DFT results

Compound, Space group, System, Method, Remark, Result, expt.
Cl3 Co1 Li1, "Cmc21, #36", spins ferromagnetic, rev-vdW-DF2, -, largest single-site spin moment (m_max) 2.418 Bohr magnetons, -
Au2 Cd2 La1, "I4/mmm, #139", -, DFT-HSE06, -, volume 23.7 Å3/atom, -
Ag1 Au1 Ge1 Te4 Zn1, "I-4, #82", -, DFT-r2SCAN, -, formation enthalpy -0.17 eV/atom, -
Cd1 Pb2 S3, "I4/mmm, #139", +1.5% biaxial strain in the (110) plane, DFT-HSE06, -, length of lattice vector a 4.192 Å; cell parameter along the c axis 17.54 Å; density 6.714 g/cm^3; avg. NN distance r_NN 2.665 Å; shortest S–neighbor distance in the first coordination shell 2.584 Å; maximum distance from S to its first-shell neighbors 3.439 Å, -
Na2 O6 S1 Zr1, "R-3, #148", -, DFT-HSE06, -, volume 10.1 Å3/atom, -
Co2 In2 La1 Y3, "Cm, #8", +2% biaxial strain in the (001) plane, DFT-r2SCAN, -, density of states N(E) averaged over approximately E_F ± 0.2 eV 0.602 states/eV per atom; E_strain 6.750 meV per atom; mean in-plane stress σ_∥ (positive = tensile) 2.183 GPa, -
Fe3As, P63/mmc, -, DFT-r2SCAN, -, volume 12.6 Å3/atom, -
Sn6SiGe3, Imm2, at 1 GPa, DFT-HSE06, -, volume 29.1 Å3/atom, -
Mn1 Si1 Sm1, "P4/nmm, #129", -, DFT-PBEsol, -, density of states N(E) averaged over approximately E_F ± 0.2 eV 3.431 states/eV per atom; near-E_F spin polarization 69.37 %; largest single-site spin moment (m_max) 5.469 Bohr magnetons, -
Cu1 Sb1 Te3, "Cmc21, #36", -, DFT (LDA), -, formation enthalpy 0.01 eV/atom, -
Pb5GeO8, P-1, on the lattice of SnPb5O8, r2SCAN+rVV10, -, median energy of optical excitations 5.598 eV, -
Mo1 O6 V2, "P-31m, #162", +3.6% biaxial strain in the (0001) plane, DFT-HSE06, -, magnetization M 0.44 Bohr magnetons per atom, -
Al2 Sn1 Te1, "I-42d, #122", on the lattice of Al2SnSe, DD-r2SCANH, -, calculated band gap 1.50 eV, -
Al2 Ba1 O6 Zr1, "P4/mmm, #123", -, G0W0+BSE, -, BSE refractive index at 589 nm 2.338, -
Ir7Sn, Fm-3m, on the lattice of Pt7Sn, DFT-PBEsol, -, VRH Poisson's ratio 0.254; polycrystalline longitudinal elastic wave velocity v_l 4.743 km s⁻¹; transverse wave speed c_T in a polycrystalline solid 2.723 km s⁻¹; θ_D from the mean sound velocity 360.8 K, -
NbSe2, P42/mnm, -, DFT-PBEsol, -, volume 22.7 Å3/atom, NbSe2 (P-6m2): volume 22.24 Å³/atom (diffraction)
Pb2H6Zn, P21/c, -, DFT-HSE06, -, calculated band gap 1.47 eV, -
LaCu3O4, Pm-3n, at 12 GPa, HSEsol+SOC, -, calculated band gap 0.00 eV, -
Ga1 Ni2 S3, "Cm, #8", Cm order, DFT-PBEsol, -, density of states N(E) averaged over approximately E_F ± 0.4 eV 0.493 states/eV per atom; E − E(Cc ordering) -32.60 meV per atom, -
Mn1 Pd6 Zr1, "P4/mmm, #123", -, DFT-PBEsol, without LO-TO splitting, top zone-centre optical mode 213 cm⁻¹, -
Cr1 N4 Ru1 Ti2, "P3m1, #156", on the lattice of Mo2CrRuN4, DFT-r2SCAN, -, avg. NN distance r_NN 2.071 Å; avg. NN distance at the Ti site (6 neighbors) 2.159 Å, -
TaPtSi, Cmcm, -, DFT-r2SCAN, -, density 14.66 g/cm^3; avg. NN distance r_NN 2.517 Å; length of lattice vector a 3.781 Å; cell parameter along the b axis 9.228 Å; cell parameter along the c axis 5.246 Å; closest interatomic contact involving platinum 2.482 Å, -
Fe3 Ni2 Pt1, "P3m1, #156", on the lattice of Ru3PtNi2, DFT-r2SCAN, -, magnetization M 1.79 Bohr magnetons per atom, -
NbRuIrCu, Pmmm, -1.2% biaxial strain in the (001) plane, revTPSS, -, density of states N(E) averaged over approximately E_F ± 0.2 eV 0.916 states/eV per atom; average Fermi velocity 2.813 10⁵ m/s; E_strain 5.056 meV per atom; mean in-plane stress σ_∥ (positive = tensile) -4.770 GPa, -